Computed values

Crystal & Symmetry & Case & Method & Remark & ω_max(Γ) [cm⁻¹] & measured \\
\hline
orthorhombic CaSi6N8 & Imm2 & - & PBEsol & without LO-TO splitting & 1078 & - \\
SrPbZrTiO6 & Pmm2 & - & MACE-MPA-0 (machine-learned potential) & without LO-TO splitting & 736 & - \\
trigonal HgZnSSe & P3m1 & ε_biax = +0.8% in the (0001) plane & PET-MAD-S 1.6 (machine-learned potential) & without LO-TO splitting & 303 & - \\
tetragonal NbP & I41md & - & PET-OMat-S (machine-learned potential) & without LO-TO splitting & 367 & highest zone-centre phonon 389.2 cm⁻¹ (non-centrosymmetric body-centred tetragonal (NbAs type), single crystal, 300 K, polarized micro-Raman) \\
orthorhombic ordered WS1.5Se0.5 & Pmm2 & ε_[001] = -1%, uniaxial & GFN1-xTB (tight binding) & without LO-TO splitting & 446 & - \\
trigonal GaAl2 & P-3m1 & ε_[0001] = +3%, uniaxial & PBEsol & without LO-TO splitting & 242 & - \\
ZnH2O2 & - & isolated sheet & PBEsol+U & without LO-TO splitting & 3793 & - \\
hcp Ag & P63/mmc & - & r2SCAN & without LO-TO splitting & 165 & - \\